Task: estimate the DFT (LDA) result for yttrium platinum antimonide (F-43m, #216) (under 0.5 GPa).
Answer: atomic volume 22.5 Å3/atom
Experimentally, YPtSb (F-43m) at ambient pressure has a volume of 23.05 Å³/atom (diffraction).

Q: What does DFT-PBEsol give for niobium arsenide (I41md, #109) (under 2.5 GPa) (remark: without LO-TO splitting)?
A: The maximum zone-center phonon frequency (no LO-TO splitting) is 280 1/cm.
Experimentally, NbAs (I41md) has a highest zone-centre phonon of 268 cm⁻¹ (at room temperature, by Raman spectroscopy, on a single crystal).

Q: What does PET-MAD-S 1.6+D3(BJ) (machine-learned potential) give for calcium oxide (-1.5% axial strain in the [001] direction)?
A: The atomic volume is 13.5 Å3/atom.
Experimentally, unstrained CaO (Fm-3m) has a volume of 13.95 Å³/atom (298 K, diffraction).

Q: What does DFT-PBEsol give for TaV3 (Fm-3m, #225)?
A: The density is 9.758 g cm⁻³, the mean NN distance is 2.642 angstrom, the a-axis lattice constant is 6.102 angstrom, the average distance d_avg from V to the 8 nearest atoms is 2.642 angstrom and the average distance d_avg from Ta to the 8 nearest atoms is 2.642 angstrom.

Task: estimate the DFT-PBEsol result for rock-salt HfN (Fm-3m) (-0.8% uniaxial strain along [110]).
Answer: softest optical mode frequency at q = 0 (negative if unstable) 501.3 1/cm, electron-phonon coupling parameter 0.716 and electronic mean free path ℓ at 300 K 6.124 nm

Task: estimate the DFT (LDA) result for platinum (-1.6% axial strain in the [110] direction).
Answer: computed band-gap energy 0.00 eV
As measured, unstrained Pt (Fm-3m) has a band gap of 0 eV (a metal, no gap).

Q: What does DFT-PBEsol give for gallium arsenide (+4.5% (001) biaxial strain)?
A: The Voigt–Reuss–Hill shear modulus is 39.22 GPa, the Hill Young's modulus E_H is 95.06 GPa, the strain energy per atom is 28.46 meV per atom, the average of the two in-plane principal stresses (tension taken as positive) is 4.338 GPa, the Poisson's ratio from the Hill-averaged bulk and shear moduli is 0.212 and the isotropic aggregate V_P is 4.605 km s⁻¹.
Measurements on unstrained GaAs (F-43m) find a Young's modulus of 116 GPa, a Poisson's ratio of 0.25 and a longitudinal speed of sound of 5.15 km/s (acoustic velocity for backward Brillouin scattering). Measurements on unstrained GaAs (zincblende, F-43m) find a shear modulus of 48.8 GPa (isotropic polycrystal average).

Task: estimate the GFN1-xTB (tight binding) result for Co4GeSi3 (R3, #146).
Answer: atomic volume 11.6 Å3/atom

Task: estimate the DFT (LDA) result for NaCl-type cesium fluoride.
Answer: atomic volume 24.4 Å3/atom
Measurements on it find a volume of 27.11 Å³/atom (diffraction).

Q: What does PET-OMAD-S (machine-learned potential) give for Mo2RuW (Fm-3m, #225)?
A: The softest optical mode frequency at q = 0 (negative if unstable) is 66.53 1/cm.

Task: estimate the DFT-PBEsol result for Ge2HfTi (P4/mmm, #123).
Answer: bulk elastic modulus 120 GPa

Q: What does DFT (r2SCAN) give for AlGaP2 (P3m1, #156)?
A: The atomic volume is 20.6 Å3/atom.